Crystal; Symmetry; experimental value; Theory; Average volume per atom [Å³ per atom]
PbSnO3; Fd-3m; volume 15.39 Å³/atom (diffraction); DFT-PBEsol; 15
CS2 (carbon disulfide); Cmce; -; r²SCAN+D3(BJ); 26